Computed values

In experiments on Al0.5In0.5P (alloy, F-43m), the smallest direct gap is 2.69 eV (film, 5 K). According to HSE06, AlInP2 (space group P-4m2) (+2% biaxial strain in the (001) plane) has a calculated smallest direct gap of 2.444 eV.